compound  symmetry  system  method  remark  result  observed
AgLaO2  R-3m  on the lattice of KLaO2  LDA  -  electron effective mass 0.36 m_e  -
trigonal Te  P3121  at 4.5 GPa  r2SCAN+rVV10  -  volume 30.2 Å³/atom  Te (P3121) at ambient pressure: volume 34.00 Å³/atom (diffraction)
BaCaTi2O6  P4/mmm  uniaxially strained by +1.5% along [100]  PBEsol  -  lattice constant c 7.792 Å; density 5.071 g/cm³; mean distance to the nearest neighbour 2.101 Å; shortest distance from Ca to its first shell of neighbours 2.675 Å; longest distance from Ca to its first shell of neighbours 2.785 Å; mean transverse strain -0.375 %  -
delafossite PdCoO2  -  uniaxially strained by -0.5% along [11-20]  PBEsol  -  mean Fermi velocity 4.837 10⁵ m/s; energy relative to the unstrained cell 0.251 meV/atom; uniaxial stress, positive in tension -1.359 GPa  -
Sn2CGe  P3m1  -  PBEsol  -  formation energy 0.64 eV/atom  -
CuAl  Pm-3m  lattice fixed to that of NiAl  AM05  -  density of states within about 0.2 eV of the Fermi level 0.275 states/eV per atom; mean Fermi velocity 8.744 10⁵ m/s; elastic constant C11 193.6 GPa; elastic constant C12 196.1 GPa; elastic constant C44 97.95 GPa  -
CdSn3S4  P4mm  -  rev-vdW-DF2  doubtful  density of states within about 0.2 eV of the Fermi level 0.100 states/eV per atom  -
CsRbSr2I6  P4/mmm  -  PBE  -  calculated band gap 3.53 eV  -
PbTaAsO6  P312  -  PBE  -  formation energy -1.87 eV/atom  -
In3GaSe3S  -  sheet, strained -2.4% along both in-plane axes  PBE  -  calculated band gap 1.91 eV  -
KLiNb2O6  R32  -  MACE-MPA-0 (machine-learned potential)  -  formation energy -2.54 eV/atom  -
wurtzite AlP  -  -  PBE  -  shear modulus (Hill average) 45.66 GPa; Young's modulus (Hill average) 115.7 GPa; elastic constant C11 150.0 GPa; elastic constant C12 56.20 GPa; elastic constant C13 40.87 GPa  -
CoPdNi2Si8  Cm  biaxial ε∥ = -1.6%, (001) plane  PBEsol  -  volume 13.3 Å³/atom  -
KLi2BN2  I4/mmm  -  LDA  -  formation energy -0.95 eV/atom  -
Cd2Zn2Se2TeS  P3m1  -  PET-MAD-S 1.6 (machine-learned potential)  -  shear modulus (Hill average) 19.97 GPa; Young's modulus (Hill average) 53.08 GPa; elastic constant C11 76.91 GPa; elastic constant C12 37.91 GPa; elastic constant C13 34.48 GPa; elastic constant C33 101.1 GPa  -
Rb3CuO2  R-3c  sheared by +2.25% between the [0001] and [11-20] axes  PET-OMAD-S (machine-learned potential)  -  energy relative to the unstrained cell 0.379 meV/atom; shear stress 0.234 GPa  -